Simulation summary

When Ni7Pd (Fm-3m) is calculated with r²SCAN, the largest atomic moment is 0.88 μB, the magnetisation is 0.73 T, the size of the spin polarisation at Fermi level is 77 % and the lead of parallel spins over the best other order is 66 meV per magnetic atom.
When 3R-tungsten disulfide (temperature: 300) is calculated with Boltzmann equation in r2SCAN+rVV10, the mean lattice thermal conductivity in r2SCAN with dispersion forces at 300 K is 132.5 W/(m K), the lattice thermal conductivity in its worst direction at 300 K by the Boltzmann equation in r2SCAN is 2.64 W/(m K), the ratio of the best direction's lattice thermal conductivity to the worst's at 300 K by the Boltzmann equation in r2SCAN is 74.64, the mean width of the phonons, as a share of their frequency, at 300 K by the Boltzmann equation in r2SCAN is 0.14 % and the share of the lattice thermal conductivity that is tunnelling between modes at 300 K by the Boltzmann equation in r2SCAN is 0.02 %. Measurements on WS2 (P63/mmc) find a thermal conductivity of 53 W/(m K) (bilayer).
When Cu4Mn13Al11Te32 (P3m1) is calculated with r2SCAN+rVV10 (remark: the magnetic order is undecided), the magnetic moment is 0.23 μB/atom.
We ran HSE06+D3 on calcite-type aluminum orthoborate and found that its volume is 7.8 Å³/atom. In the lab, it shows a volume of 7.91 Å³/atom (diffraction).
When BeCaO4Si (Cc, #9) is calculated with r²SCAN (remark: without LO-TO splitting), the highest zone-center phonon is 1037 cm-1.
We ran r²SCAN on IrNb6Si(012) surface (Pmna, #53) and found that its surface energy is 2.52 J/m2.
When Mg2Ti5N7 (C2/m) is calculated with r2SCAN, from the optical spectrum, the plasma energy of the free electrons is 3.91 eV.
We ran BEEF-vdW on B2BaOs4Re2 (I4/mmm, #139) and found that its magnetic moment is 0.00 μB/atom.
When O4SeSi (Pna2_1, #33) is calculated with HSE06, the calculated band gap is 5.82 eV.
We ran r2SCAN, with independent particles on Au2SnU (I4/mmm, #139) (gap: HSE06) and found that its thickness for an optical density of 3 at 193 nm is 56 nm, its film's refractive index n at 193 nm is 1.52 and its film's extinction coefficient k at 193 nm is 1.95.
We ran r2SCAN+U on Ag4Ni3O8 (C2/m) and found that its density is 7.02 g/cm³, its energy above competing phases is 151 meV/atom and its states at Fermi level is 0.23 per eV per atom.
When CHf2Te (P6_3/mmc, #194) is calculated with r²SCAN, the volume is 17.6 Å³/atom.